Calculated properties

compound; space group; system; lab value; method; remark; result
Mg2Zn4Se3Te3; P3m1, No. 156; -; -; r2SCAN meta-GGA; doubtful; "average lattice thermal conductivity at 300 K 6.348 W/(m K); lattice thermal conductivity perpendicular to the c axis at 300 K 7.333 W/(m K); κL,c(300 K) 4.380 W/(m K); directionally averaged lattice thermal conductivity at 300 K without isotope scattering 6.566 W/(m K)"
CaF2; Fm-3m; -; thermal conductivity = 9.71 W/(m K) (cubic, single crystal, 309 K); r2SCAN meta-GGA; -; "average lattice thermal conductivity at 300 K 12.35 W/(m K); directionally averaged lattice thermal conductivity at 300 K without isotope scattering 12.44 W/(m K)"
Ba3SrCl8; Pm-3m; -; -; PET-MAD-S 1.6 (machine-learned potential); -; "average lattice thermal conductivity at 300 K 1.912 W/(m K); directionally averaged lattice thermal conductivity at 300 K without isotope scattering 1.924 W/(m K)"
chalcopyrite CuGaSe2; -; at 4 GPa; -; PET-OMAD-S (machine-learned potential); -; "average lattice thermal conductivity at 300 K 7.470 W/(m K); lattice thermal conductivity perpendicular to the c axis at 300 K 7.524 W/(m K); κL,c(300 K) 7.361 W/(m K); directionally averaged lattice thermal conductivity at 300 K without isotope scattering 7.579 W/(m K)"
ordered Cd0.2Hg0.2Zn0.6Se; R3m, No. 160; -; -; DFT (PBEsol); doubtful; "average lattice thermal conductivity at 300 K 2.128 W/(m K); directionally averaged lattice thermal conductivity at 300 K without isotope scattering 2.172 W/(m K)"
Mg2PN3; Cmc21; +1% biaxial strain in the (100) plane; -; PET-OMat-S (machine-learned potential); -; "average lattice thermal conductivity at 300 K 22.05 W/(m K); directionally averaged lattice thermal conductivity at 300 K without isotope scattering 22.59 W/(m K)"
Ga2AlN3; P63mc, No. 186; -; -; PET-OMat-S (machine-learned potential); -; "average lattice thermal conductivity at 300 K 132.8 W/(m K); lattice thermal conductivity perpendicular to the c axis at 300 K 151.3 W/(m K); κL,c(300 K) 95.80 W/(m K); directionally averaged lattice thermal conductivity at 300 K without isotope scattering 144.1 W/(m K)"
Al2SbAs; P-4m2; 4 + 4 superlattice; -; r2SCAN meta-GGA; -; "average lattice thermal conductivity at 300 K 33.35 W/(m K); lattice thermal conductivity perpendicular to the c axis at 300 K 39.50 W/(m K); κL,c(300 K) 21.05 W/(m K); directionally averaged lattice thermal conductivity at 300 K without isotope scattering 33.99 W/(m K)"
ordered Sn0.5Si0.5HfO4; C2/m, No. 12; -; -; DFT (PBEsol); doubtful: two programs disagree under PBEsol; "average lattice thermal conductivity at 300 K 10.69 W/(m K); directionally averaged lattice thermal conductivity at 300 K without isotope scattering 10.78 W/(m K)"
CdCN2; R-3m, No. 166; -0.75% uniaxial strain along [1-100]; -; PET-OMat-S (machine-learned potential); -; "average lattice thermal conductivity at 300 K 4.454 W/(m K); lattice thermal conductivity perpendicular to the c axis at 300 K 3.855 W/(m K); κL,c(300 K) 5.654 W/(m K); directionally averaged lattice thermal conductivity at 300 K without isotope scattering 4.478 W/(m K)"
GaAl3P2As2; Pmm2; at 6 GPa; -; PET-MAD-S 1.6 (machine-learned potential); -; "average lattice thermal conductivity at 300 K 41.54 W/(m K); directionally averaged lattice thermal conductivity at 300 K without isotope scattering 42.03 W/(m K)"
wurtzite CdSe; P63mc, No. 186; -; thermal conductivity = 9 W/(m K) (295 K), thermal conductivity = 6.2 W/(m K) (hexagonal, point group 6mm, single crystal, in the basal plane, 293 K), thermal conductivity = 6.9 W/(m K) (hexagonal, single crystal, along c); r2SCAN meta-GGA; -; "average lattice thermal conductivity at 300 K 8.026 W/(m K); lattice thermal conductivity perpendicular to the c axis at 300 K 7.773 W/(m K); κL,c(300 K) 8.533 W/(m K); directionally averaged lattice thermal conductivity at 300 K without isotope scattering 8.232 W/(m K)"
Ga3Al2As5; R3m; -; -; PET-OMat-S (machine-learned potential); -; "average lattice thermal conductivity at 300 K 28.37 W/(m K); lattice thermal conductivity perpendicular to the c axis at 300 K 32.59 W/(m K); κL,c(300 K) 19.92 W/(m K); directionally averaged lattice thermal conductivity at 300 K without isotope scattering 28.76 W/(m K)"
ordered In0.5Al0.5N; Pmm2, No. 25; -; -; PET-MAD-S 1.6 (machine-learned potential); -; "average lattice thermal conductivity at 300 K 71.08 W/(m K); directionally averaged lattice thermal conductivity at 300 K without isotope scattering 71.63 W/(m K)"
Cs2Na2CdP2; R-3m; -; -; r2SCAN meta-GGA; -; "average lattice thermal conductivity at 300 K 0.472 W/(m K); lattice thermal conductivity perpendicular to the c axis at 300 K 0.487 W/(m K); κL,c(300 K) 0.441 W/(m K); directionally averaged lattice thermal conductivity at 300 K without isotope scattering 0.472 W/(m K)"
rock-salt MgSe; Fm-3m; -; -; DFT (PBEsol); -; "average lattice thermal conductivity at 300 K 11.97 W/(m K); directionally averaged lattice thermal conductivity at 300 K without isotope scattering 12.32 W/(m K)"